1. TaGdP2Cl2 (R-3m, no. 166): LDA+U largest spin moment on one atom 6.889 μB
2. VCuO2F2 (P21/c, no. 14): r2SCAN meta-GGA largest spin moment on one atom 0.770 μB
3. AlBiMnTe4, isolated sheet: RPBE largest spin moment on one atom 4.084 μB
4. SnCrTe3, isolated sheet: DFT (PBE) largest spin moment on one atom 2.988 μB
5. PtCoF4 (Cmmm, no. 65): HSE06 hybrid DFT (remark: doubtful: the run may have ended in a false, metastable or unconverged electronic or spin state) largest spin moment on one atom 2.761 μB
6. CrAgS2 (R3m, no. 160): DFT (PBE) largest spin moment on one atom 3.152 μB [observed: ordered moment = 2.66 μB (for Cr, 1.5 K, neutron powder diffraction)]
7. Al2Au2EuK (Cm, no. 8): DFT (PBE) largest spin moment on one atom 6.773 μB
8. SbInNi2O6 (R3, no. 146), under biaxial strain of +3% in the (0001) plane, other dimensions fixed: DFT (PBEsol) largest spin moment on one atom 1.414 μB, energy relative to the unstrained cell 23.95 meV/atom, mean in-plane stress, positive in tension 11.36 GPa [observed: unstrained SbInNi2O6 (trigonal corundum-related Ni3TeO6 type, R3): ordered moment = 1.89 μB (for Ni, 1.7 K, neutron powder diffraction)]
9. Fe6YGe6 (Cmcm, no. 63): DFT (PBE) largest spin moment on one atom 2.040 μB [observed: ordered moment = 1.88 μB (for Fe, 2 K, neutron powder diffraction)]
10. TaFeO4 (P21/c, no. 14): LDA+U (remark: not the ground state) largest spin moment on one atom 4.146 μB [observed: TaFeO4 (P42/mnm): ordered moment = 2.96 μB (for Fe, 77 K)]
11. Mn3PO4F3 (R3, no. 146): PBE+U largest spin moment on one atom 4.640 μB
12. MnI2, isolated sheet, with the lattice vectors of MgI2: r2SCAN meta-GGA largest spin moment on one atom 4.371 μB
13. VNbO4 (Imm2): DFT (PBE) largest spin moment on one atom 1.604 μB
14. MnK2S2 (Ibam, no. 72), with the lattice vectors of Rb2MnS2: PBE0 largest spin moment on one atom 4.332 μB [observed: unstrained MnK2S2 (orthorhombic MnK2S2 type, Ibam): ordered moment = 2.279 μB (single crystal, for Mn, 4 K, single-crystal neutron diffraction)]
15. Ti4Ni2O9F2 (C2/m, no. 12): r2SCAN meta-GGA largest spin moment on one atom 1.690 μB
16. MnCoNaO4 (Pmmn, no. 59): r2SCAN meta-GGA largest spin moment on one atom 2.920 μB
17. ZnFe5V3Nb3 (R3m, no. 160): DFT (PBE) largest spin moment on one atom 1.780 μB
18. VHfS4, isolated sheet: HSEsol largest spin moment on one atom 1.395 μB
19. CoFeLa2O6 (P-1, no. 2): LAK largest spin moment on one atom 4.012 μB
20. FeTlCs2F6 (Fm-3m, no. 225): PBE+U largest spin moment on one atom 4.410 μB
21. Ni2PO5 (I41/amd): r2SCAN meta-GGA largest spin moment on one atom 1.390 μB
22. Fe6TaTi (P63/mmc, no. 194): DFT (PBE) largest spin moment on one atom 2.030 μB
23. CaCeFe2O6 (R32): DFT (PBEsol) largest spin moment on one atom 2.518 μB
24. MoK3F6 (Fm-3m, no. 225): DFT (PBEsol) largest spin moment on one atom 1.622 μB